Calculated properties

In the lab, Li (Im-3m) at ambient pressure shows a volume of 21.61 Å³/atom (293 K, diffraction). When Li [Im-3m] (at 3 GPa) is calculated with DFT (PBEsol), the cell volume per atom is 17.0 Å³/atom. When GeSi3 [#156] (-3% biaxial strain in the (0001) plane) is calculated with DFT (r2SCAN), the E_strained − E_unstrained is 28.53 meV/atom and the mean in-plane stress σ_∥ (positive = tensile) is -7.672 GPa. When RhKO2 [#166] is calculated with DFT (PBEsol), the density ρ is 5.852 g/cm^3, the mean nearest-neighbour (NN) spacing is 2.206 Å, the lattice parameter a is 3.193 Å, the cell length c is 16.77 Å and the mean distance between the potassium site and the 6 closest atoms is 2.617 Å. We ran AM05 on RuZr2N [#194] and found that its calculated band gap E_g is 0.00 eV. When indium(III) phosphide (InP) (+1.5% uniaxial strain along [001]) is calculated with PET-MAD-S 1.6 (machine-learned potential), the E_strained − E_unstrained is 1.021 meV/atom and the tension-positive uniaxial stress is 0.827 GPa. We ran HSE06@PBE on SnNaP [#186] and found that its calculated lowest direct band-gap energy E_dir is 1.916 eV. We ran DFT (PBEsol) on Cu2LaSi2 [#139] and found that its density of electronic states g(E) within roughly 0.2 eV on either side of the Fermi level is 0.284 states/eV per atom, its Drude plasma energy ħω_p averaged over directions is 4.951 eV, its Drude ħω_p (ab-plane component) is 4.914 eV, its intraband plasma frequency ω_p (E ∥ c) is 5.025 eV, its direction-averaged ρλ is 14.97 10⁻¹⁶ Ω m² and its ρλ perpendicular to the c-axis is 16.03 10⁻¹⁶ Ω m². We ran DFT (PBEsol) on Ga4SbP3 [#215] and found that its calculated band gap E_g is 0.33 eV.